DFT results

RbKPd (space group Pnma); PBE; volume 39 Å³ per atom
potassium hexafluorotechnetate(IV) (space group P-3m1); r2SCAN+rVV10; volume 14 Å³ per atom; vs experiment: volume 14.91 Å³/atom (213 K, diffraction)
LiCd (space group P6_3/mmc); r2SCAN; volume 19 Å³ per atom
Ti2Os4GeAs (space group P4/mmm); r2SCAN; volume 14 Å³ per atom
SrO (space group Pm-3m); PBE; volume 15 Å³ per atom; vs experiment: SrO (Fm-3m): volume 14.99 Å³/atom (diffraction)
KAgO (space group Cmc21); PBEsol; volume 24 Å³ per atom; vs experiment: KAgO (I-4m2): volume 22.34 Å³/atom (diffraction)
NaPuF4 (space group P3); r2SCAN; volume 13 Å³ per atom
RhSiB (space group F-43m); r2SCAN; volume 13 Å³ per atom
Rb3TlF6 (space group I4/mmm); PBE0; volume 23 Å³ per atom; vs experiment: volume 20.11 Å³/atom (diffraction)
Hg3VO2F6 (space group R-3m); r2SCAN+U+rVV10; volume 14 Å³ per atom
MnTlP (space group P4/nmm); r2SCAN+rVV10; volume 22 Å³ per atom
BeSiF6 (space group R-3); HSE06; volume 9 Å³ per atom
fcc Ir (space group Fm-3m); r2SCAN; volume 14 Å³ per atom; vs experiment: volume 14.15 Å³/atom (diffraction)
lithium sodium carbonate (space group P-6); r2SCAN; volume 11 Å³ per atom; vs experiment: NaLiCO3 (P1): volume 10.78 Å³/atom (295 K, diffraction)
GdBi2O4Br (space group P4/mmm); r2SCAN; volume 18 Å³ per atom; vs experiment: volume 17.40 Å³/atom (diffraction)
CsGaSe2 (space group I-42d); PBE; volume 34 Å³ per atom